CsHgN3O6 (R3): theory against experiment

Lattice constant a. Experiment gives 7.83 Å (powder X-ray diffraction). Calculations give 7.923 Å with HSE.